Bi2WO6 (BWO) in No. 12, ε_[010] = -1.5%, uniaxial | PBEsol | cell volume per atom: 13.7 Å3/atom [experimental value: unstrained Bi2WO6 (C2/m): volume = 14.40 Å³/atom (diffraction)]
Au1 Cu1 Fe2 O4 in No. 187, biaxial ε_∥ = +2.4%, (0001) plane | SCAN+rVV10 | cell volume per atom: 12.0 Å3/atom
Ga2 Ti2 W1 in No. 127 | PBEsol | cell volume per atom: 15.4 Å3/atom
Pb4SSe2Te in I-4m2 | r²SCAN | cell volume per atom: 30.3 Å3/atom
Ti3Sb in Pm-3n | PET-OMat-S (machine-learned potential) | cell volume per atom: 17.7 Å3/atom [experimental value: volume = 17.76 Å³/atom (diffraction)]
Cr2 La1 Si2 in No. 139, ε_[110] = +1.6%, uniaxial | r²SCAN | cell volume per atom: 18.9 Å3/atom
Sn2PtSe5S in Cm | r2SCAN+D3(BJ) | cell volume per atom: 24.2 Å3/atom
NbO2 (niobium dioxide) in No. 141, biaxial ε_∥ = +1.5%, (001) plane | PBEsol | cell volume per atom: 11.9 Å3/atom [experimental value: unstrained NbO2 (I41/a): volume = 11.72 Å³/atom (diffraction)]
SnPb4Se5 in R-3m, +1.2% uniaxial strain along [1-100] | PET-MAD-S 1.6 (machine-learned potential) | cell volume per atom: 29.3 Å3/atom
ordered CdS0.2Se0.2Te0.6 in No. 160, biaxial ε_∥ = +3%, (0001) plane | HSE06 | cell volume per atom: 33.1 Å3/atom
C2N2Te3 in Pnma | rVV10 | cell volume per atom: 25.5 Å3/atom
Pt1 Yb1 in No. 221, biaxial ε_∥ = -1.2%, (111) plane | PBEsol | cell volume per atom: 18.4 Å3/atom [experimental value: unstrained Pt1 Yb1 (Pnma): volume = 20.63 Å³/atom (diffraction)]
C28H24N2O4S4 in No. 2, P = 1 GPa | r2SCAN+D3(BJ) | cell volume per atom: 9.5 Å3/atom [experimental value: C28H24N2O4S4 (P-1) at ambient pressure: volume = 10.78 Å³/atom (296 K, diffraction)]
Sr2Cu3O5 in Cmmm, +0.8% uniaxial strain along [100] | HSE06 | cell volume per atom: 13.3 Å3/atom
Al1 Hf1 Pd1 Pt1 in No. 216 | SCAN | cell volume per atom: 16.0 Å3/atom
Cu4ZnHgSn2Se6Te2 in Cm | r²SCAN | cell volume per atom: 25.3 Å3/atom